Calculations on B1 niobium carbide with PBE yield a single-crystal elastic constant C44 of 165.2 GPa, a νH of 0.227, a longitudinal sound speed in the polycrystalline material of 8.592 km s⁻¹, a polycrystalline transverse sound velocity of 5.105 km s⁻¹ and a Debye temperature from elastic constants of 750.4 K. In experiments on NbC (Fm-3m), the C44 is 150 GPa (rock salt, single crystal), the Poisson's ratio is 0.22 (experiment of Brown et al. 1966) and the Debye temperature is 742 K (from elastic constants, per gram-atom of alloy).
With SevenNet-0 (machine-learned potential), we obtain for wurtzite indium antimonide (P63mc) a single-crystal elastic constant C44 of 11.37 GPa, a νH of 0.346, an empirical Vickers hardness estimate of 1.931 GPa, a longitudinal sound speed in the polycrystalline material of 3.177 km s⁻¹, a polycrystalline transverse sound velocity of 1.543 km s⁻¹ and a Debye temperature from elastic constants of 155.5 K. In experiments on InSb (F-43m), the Poisson's ratio is 0.298 (isotropic average of measured elastic constants), the Knoop hardness is 2.16 GPa, the longitudinal speed of sound is 3.4 km/s and the transverse speed of sound is 1.91 km/s (293 K). In experiments on InSb (zincblende, F-43m), the Debye temperature is 208 K (from elastic constants, referred to 0 K).
With PET-MAD-S 1.6 (machine-learned potential), we obtain for CaHgI3 (R3c) a single-crystal elastic constant C44 of 6.67 GPa.
With PET-OMat-S (machine-learned potential), we obtain for InBP2 (P-4m2) a single-crystal elastic constant C44 of 61.42 GPa, a νH of 0.288, an empirical Vickers hardness estimate of 6.904 GPa, a longitudinal sound speed in the polycrystalline material of 5.967 km s⁻¹, a polycrystalline transverse sound velocity of 3.255 km s⁻¹ and a Debye temperature from elastic constants of 412.1 K.
With PET-MAD-S 1.6 (machine-learned potential), we obtain for HfZrNbN3 (P3m1) a single-crystal elastic constant C44 of 165.5 GPa, a νH of 0.282, a longitudinal sound speed in the polycrystalline material of 6.202 km s⁻¹, a polycrystalline transverse sound velocity of 3.418 km s⁻¹ and a Debye temperature from elastic constants of 501.5 K.
Calculations on SmLa (R-3m) with PET-OMat-S (machine-learned potential) yield a single-crystal elastic constant C44 of 12.11 GPa, a νH of 0.286, a longitudinal sound speed in the polycrystalline material of 2.576 km s⁻¹, a polycrystalline transverse sound velocity of 1.411 km s⁻¹ and a Debye temperature from elastic constants of 142.6 K.
Calculations on cubic rubidium lead iodide (Pm-3m) with PBEsol yield a single-crystal elastic constant C44 of 2.83 GPa, a νH of 0.323, a longitudinal sound speed in the polycrystalline material of 2.408 km s⁻¹, a polycrystalline transverse sound velocity of 1.231 km s⁻¹ and a Debye temperature from elastic constants of 112.3 K.
With SevenNet-0 (machine-learned potential), we obtain for PtZnSn2 (P-3m1) a single-crystal elastic constant C44 of 13.47 GPa, a νH of 0.399, a longitudinal sound speed in the polycrystalline material of 3.059 km s⁻¹, a polycrystalline transverse sound velocity of 1.254 km s⁻¹ and a Debye temperature from elastic constants of 151.2 K.